SnGeHf2O6, nanosheet by PBE0@PBE (remark: doubtful) -> valence band maximum below the vacuum level 6.99 eV
greenockite (CdS), (10-10) face, 3.6 Å slab by LDA -> valence band maximum below the vacuum level 6.03 eV [experimental value: CdS (P63mc): ionisation energy 7.21 eV]
LiIn (space group Pm-3m, No. 221), neutral N interstitial (N_i), calculated in a cell of 32 atoms by LDA -> N(E) within ~0.4 eV of EF 0.301 states/eV per atom
Co2Cu (space group P-3m1, No. 164) by PBEsol -> cell length a 2.473 Å, cell length c 6.119 Å, density 9.295 g/cm³, average nearest-neighbour interatomic distance 2.421 Å, minimum distance between any two atoms 2.395 Å
CuHgSBr (space group Pmma, No. 51), Se replacing Br (Se_Br) (site 1 of 2), with 12.5% selenium by HSEsol -> calculated largest Eg near the Fermi energy 0.877 eV, calculated energy separation between the highest filled and lowest empty states 0.294 eV, total magnetization of the cell 1 μB, largest single-site spin moment (m_max) 0.226 μB
GeSi2N4 (space group P2_1/m, No. 11) by PBEsol (remark: doubtful) -> ΔEf -0.82 eV atom⁻¹
WSSe (space group P-3m1), neutral Se-on-S antisite, 24-atom cell by PBEsol -> calculated largest Eg near the Fermi energy 0.686 eV, calculated energy separation between the highest filled and lowest empty states 0.686 eV [experimental value: WSSe (P3m1): optical gap 1.84 eV (film, 1 layer, photoluminescence band centre)]
ordered Sn0.25Si0.75O2 (space group Cmmm, No. 65), neutral Si vacancy (V_Si) (site 2 of 2), 24-atom simulation cell, with respect to the elemental phases by PBE+D3 (remark: doubtful: it includes the strain energy of another functional's geometry) -> energy of formation 13.23 eV
YCrO3(100) surface (space group Pnma, No. 62), 5.6 Å slab by r2SCAN (remark: not the ground state; doubtful: it includes the strain energy of another functional's geometry) -> E_surf 1.70 J m-2
Zr3Cd(111) surface (space group Pm-3m, No. 221), 5.1 Å slab by PBEsol -> workfunction 4.02 eV
ordered GaAs0.75P0.25 (space group P-43m, No. 215), neutral As vacancy (V_As), 32-atom simulation cell, with respect to the elemental phases by PBE -> energy of formation 3.19 eV
Ga3AlAs2P2(010) surface (space group Cm, No. 8), 9.8 Å slab by HSE06@PBE -> electron affinity 4.08 eV
L10 PtZn (space group P4/mmm, No. 123) by PBE -> N(E) within ~0.2 eV of EF 0.226 states/eV per atom, ⟨vF⟩ 11.34 10⁵ m/s
diamond-cubic Ge (space group Fd-3m), (001) surface, 4.3 Å film, hydrogen-capped by PBEsol -> valence band maximum below the vacuum level 5.38 eV
Ga2O3, slab model of the (100) surface, about 12 Å thick, with aluminum in place of the outermost gallium by HSE06 -> calculated E_gap 4.09 eV
Pb3Sn2S2Se3(11-20) surface (space group R-3m, No. 166), 8.6 Å slab by PBE -> electron affinity 3.53 eV
ordered CdS0.6Se0.4 (space group Cm, No. 8) by AM05 -> calculated largest Eg near the Fermi energy 0.656 eV, calculated energy separation between the highest filled and lowest empty states 0.656 eV
Pb3Se2Te (space group P-3m1, No. 164), Ga replacing Pb (Ga_Pb) (next to 3 Se and 3 Te), -1.5% biaxial strain in the (0001) plane (cubic {111}), 16.7% Ga substitution by r2SCAN (remark: doubtful) -> total magnetization of the cell 0.463 μB, largest single-site spin moment (m_max) 0.084 μB
rock-salt LiH(001) surface, 22.1 Å slab by r2SCAN (remark: doubtful) -> minimum distance between any two atoms 1.960 Å
TaMo3S4Se4 (space group P3m1, No. 156) by rev-vdW-DF2 -> cell length a 3.270 Å, cell length c 25.26 Å
CaZnF4 (space group C2/c, No. 15), neutral Cu interstitial (Cu_i), calculated in a cell of 24 atoms by PBEsol (remark: doubtful: it relaxed to a cell whose proportions differ from the given one's by over 8%) -> total magnetization of the cell 0.625 μB, largest single-site spin moment (m_max) 0.066 μB
GeTiO4(100) surface (space group P-42_1m, No. 113), 4.6 Å slab by LDA -> valence band maximum below the vacuum level 8.44 eV
TiTa2N3 (space group I4/mmm, No. 139), neutral antisite Ti on the Ta sublattice (Ti_Ta), 30-atom simulation cell, with respect to the elemental phases by r2SCAN (remark: doubtful: it includes the strain energy of another functional's geometry) -> energy of formation -2.23 eV
In4Sb2AsP (space group P-42m) by LDA -> maximum phonon frequency at Γ (simulation cell) 286.7 cm^-1, enthalpy of mixing ΔH_mix from the P-43m end members In4As3P and In4Sb3P 11.91 meV per atom